First-principles data

* LaOH in F4̄3m: SG4 total (electronic + ionic) dielectric constant 17.7
* RhAl3S6 in R-3, +1.6% uniaxial strain along [0001], other dimensions held: DFT-PBEsol min. optical phonon freq. at Γ (imag. as negative) 143.4 cm^-1
* AuInTe4 in C2/m: DFT-HSE06 Debye characteristic temperature from elastic data 141.8 K
* Zr₂AuC in R3̄m: MACE-MPA-0 (machine-learned potential) ΔHf -0.71 eV per atom
* BaAl₂Ge₂O₈ in P3̄: PBEsol+D3 V/N 15.5 Å³/atom [experiment: BaAl2Ge2O8 (C2/c): volume = 15.11 Å³/atom (diffraction)]
* YInSi₂O₇ in C2: DFT-PBEsol V/N 12.5 Å³/atom
* CsBe₄As₃ in P4/mmm: SCAN+rVV10 V/N 18.6 Å³/atom
* In₄Al₂AsPSb₄ in C2: DFT-PBEsol V/N 29.8 Å³/atom
* RbCsAu₄P₂ in I4̄m2: DFT-PBEsol min. optical phonon freq. at Γ (imag. as negative) 23.22 cm^-1
* Hf₆NiGe₂ in P6̄2m: BEEF-vdW ΔHf -0.50 eV per atom
* LiLaSe2 in R-3m: DFT-HSE06 ΔHf -1.93 eV per atom
* HfZrTi₂S₈ in P3m1: r2SCAN+D3(BJ) min. optical phonon freq. at Γ (imag. as negative) 20.66 cm^-1